Computed values

Calculations on CoNiCuIn [F-43m] with r²SCAN (remark: doubtful) yield a DOS near EF (about ±0.2 eV) of 1.010 states/eV per atom. With GGA-PBEsol, we obtain for Th3Ge2 [P4/mbm] (remark: without LO-TO splitting) a top zone-centre optical mode of 192 cm-1. Calculations on Ni2In3 [P-3m1] (at p = 6 GPa) with GGA-PBEsol yield a volume per atom of 16.5 Å^3/atom. In experiments on Ni2In3 (P-3m1) at ambient pressure, the volume is 17.65 Å³/atom (diffraction). Calculations on In3Cu5O4 [C2/m] with r²SCAN yield a DOS near EF (about ±0.4 eV) of 0.211 states/eV per atom. With SevenNet-l3i5 (machine-learned potential), we obtain for RuCo2NiSi8 [P4/mmm] an elastic modulus C44 of 54.92 GPa, an isotropic Poisson ratio (VRH) of 0.429, a polycrystalline longitudinal sound velocity of 6.315 km s⁻¹, a transverse sound velocity vt of the polycrystalline aggregate of 2.223 km s⁻¹ and a θD^el of 316.1 K. Calculations on H2TaBiS6 [R3] with LDA yield a formation enthalpy of -0.36 eV atom⁻¹. With GGA-PBE, we obtain for ordered Mg0.4Cd0.6S0.2Te0.8 [Cm] (-0.8% uniaxial strain parallel to [010]) an average electron effective mass of 0.12 m0. Calculations on Dy2Ni3Ga9 [Cmcm] with GGA-PBE yield a lattice parameter a of 12.85 Å, a b of 7.450 Å and a lattice parameter c of 9.461 Å. Calculations on cubic CsSnBr3 ((110)-plane biaxial strain: +1%, cell clamped out of plane) with GLLB-SC yield an average electron effective mass of 0.18 m0. Calculations on ScAlO3 [R-3] with LDA yield a theoretical density of 4.098 g/cm^3, a mean NN distance of 1.902 Å, a lattice parameter a of 4.987 Å, a lattice parameter c of 13.54 Å and an average Al-site bond length (6 nearest neighbors) of 1.916 Å. In the lab, ScAlO3 (perovskite, Pnma) shows a density of 4.28 g/cm³. With GGA-PBEsol, we obtain for a sheet of PbO an ionization potential of 4.69 eV. Calculations on Cd2HgTe3 [I-4m2] with vdW-DF2 yield a G_VRH of 9.13 GPa, a Hill-averaged Young's modulus of 24.92 GPa, an elastic modulus C11 of 46.55 GPa, an elastic modulus C12 of 18.38 GPa, an elastic modulus C13 of 27.48 GPa and an elastic modulus C33 of 36.92 GPa. With GFN1-xTB (tight binding), we obtain for ordered Al0.75In0.25P [P-43m] (+0.5% (001) biaxial strain) an elastic strain energy of 0.317 meV/atom and a direction-averaged in-plane stress σip (positive for tension) of 0.445 GPa. Calculations on bcc Cu with PBE+D3(BJ) yield a DOS near EF (about ±0.2 eV) of 0.287 states/eV per atom and a ⟨vF⟩ of 12.16 10⁵ m/s. With PBE+D3, we obtain for CdSn3O4 [P4mm] a reciprocal of the direction-averaged inverse hole effective mass of 0.940 m0. With HSE06@PBE, we obtain for In5P4As [Imm2] a calculated Eg (direct) of 0.826 eV. Calculations on MnS [I-4m2] (+1% biaxial strain in the (001) plane) with GGA-PBEsol yield a largest on-site spin moment of 3.771 Bohr magnetons, an elastic strain energy of 0.608 meV/atom and a direction-averaged in-plane stress σip (positive for tension) of 0.600 GPa. In the lab, unstrained MnS (α, Fm-3m) shows an ordered moment of 5 μB (for Mn, 4.2 K). Calculations on a sheet of SnBiSbTe4 with HSE03 (remark: doubtful) yield an electron affinity χ of 4.42 eV. With LDA, we obtain for NiAs-type TiSe (remark: without LO-TO splitting) a top zone-centre optical mode of 282 cm-1. With PBE+D3(BJ), we obtain for ordered W0.5Mo0.5Se2 [P-3m1] (-0.5% uniaxial strain parallel to [11-20]) a volume per atom of 19.7 Å^3/atom. With GW (G0W0@PBE), we obtain for ordered In0.5Al0.5N [R-3m] a calculated band-gap energy of 2.91 eV. Experiment gives In0.5Al0.5N (alloy, wurtzite, P63mc) an optical gap of 2.56 eV (film, sputtered on sapphire, degenerate n-type 10^20-10^21 cm-3, Burstein-Moss shifted). Calculations on TiNbRu2 [Fm-3m] with GGA-PBEsol yield a lattice parameter a of 6.187 Å, a theoretical density of 9.619 g/cm^3, a mean NN distance of 2.679 Å, a distance from niobium to the closest atom in its first coordination shell of 2.679 Å and a longest center-to-vertex distance in the Nb coordination polyhedron of 2.679 Å. Calculations on ordered Ba0.5Ca0.5SnO3 [P4/mmm] with GGA-PBEsol yield a formation enthalpy of -2.25 eV atom⁻¹. Calculations on Pb5C4Ge [Imm2] with PET-MAD-S 1.6 (machine-learned potential) yield a volume per atom of 21.1 Å^3/atom. Calculations on NbRe3 [Cmmm] with TPSS yield a DOS near EF (about ±0.2 eV) of 0.942 states/eV per atom and a ⟨vF⟩ of 5.382 10⁵ m/s. With r²SCAN, we obtain for rhombohedral Ni3S2 (+3% (0001) biaxial strain) a softest optical mode frequency at q = 0 (negative if unstable) of 167.5 cm-1. Calculations on B2 RuAl [Pm-3m] (-0.8% uniaxial strain parallel to [001]) with r2SCAN+rVV10 yield a calculated band-gap energy of 0.00 eV. In experiments on unstrained RuAl (Pm-3m), the band gap is 0 eV (metallic, no gap). Calculations on WRe3S3Se5 [Pm] with LDA (remark: doubtful: it includes the strain energy of another functional's geometry) yield a formation enthalpy of -0.43 eV atom⁻¹. Calculations on Ca2PH [P3m1] with GGA-PBEsol yield a formation enthalpy of -0.82 eV atom⁻¹. With PBE+D3(BJ), we obtain for AlGa3B4N4P4 [P-6m2] a lattice parameter a of 6.377 Å, a lattice parameter c of 6.663 Å, a theoretical density of 3.250 g/cm^3, a mean NN distance of 1.834 Å, a distance from gallium to the closest atom in its first coordination shell of 1.850 Å and a longest center-to-vertex distance in the Ga coordination polyhedron of 1.854 Å. With PET-MAD-S 1.6 (machine-learned potential), we obtain for ordered KTa0.5Nb0.5O3 [Amm2] (-1.5% (001) biaxial strain) an elastic strain energy of 5.995 meV/atom and a direction-averaged in-plane stress σip (positive for tension) of -4.976 GPa. Calculations on ScSiGeNbO8 [I-4m2] with SevenNet-l3i5 (machine-learned potential) yield a formation enthalpy of -2.54 eV atom⁻¹.